Computed values

NiCo3Si8 (Pmmm, No. 47), +1.5% axial strain in the [100] direction; GFN1-xTB (tight binding); total energy per atom referenced to zero strain: 1.084 meV atom⁻¹; applied uniaxial stress (σ > 0 for tension): 1.864 GPa
Sr2CaGa3Sn3H3 (R3); PBE; formation enthalpy: -0.41 eV per atom
AlInCdO4 (R3m, No. 160), +0.75% (0001) biaxial strain; LAK; electron effective mass m*: 0.27 m_e
AuSbSSe (R3m, No. 160); r2SCAN+D4; average DOS within approximately ±0.2 eV of the Fermi level: 0.676 states/eV per atom; ⟨v_F⟩: 4.229 10⁵ m/s
TmN (Fm-3m); SevenNet-l3i5 (machine-learned potential); incompressibility: 172 GPa
novgorodovaite (CaCH2O3Cl); PBEsol; cell volume per atom: 11.6 Å³/atom [expt.: volume 11.88 Å³/atom (diffraction)]
InSc3YN5 (Cm, No. 8), +1.2% axial strain in the [010] direction; PBE; harmonic mean of the directional hole effective masses: 0.583 m_e
TlAgLu2 (Fm-3m, No. 225), at 6 GPa; r2SCAN; cell volume per atom: 22.3 Å³/atom
cadmium zirconate (R3c, No. 161), +0.5% (10-10) biaxial strain; AM05; harmonic mean of the directional hole effective masses: 2.184 m_e; total energy per atom referenced to zero strain: 0.508 meV atom⁻¹; mean in-plane stress σ_∥ (positive = tensile): 1.221 GPa
aluminum niobate (Pnc2, No. 30), -0.75% (100) biaxial strain; PBEsol; total energy per atom referenced to zero strain: 1.500 meV atom⁻¹; mean in-plane stress σ_∥ (positive = tensile): -3.066 GPa
CoO2, sheet, +0.8% uniaxial strain in its plane, at right angles to a shortest lattice vector; PET-OMat-S (machine-learned potential); total energy per atom referenced to zero strain: 0.631 meV atom⁻¹; in-plane uniaxial stress (+ tensile, − compressive): 1.034 N/m
Sn4SeTe7 (P3m1); r2SCAN; average DOS within approximately ±0.4 eV of the Fermi level: 0.493 states/eV per atom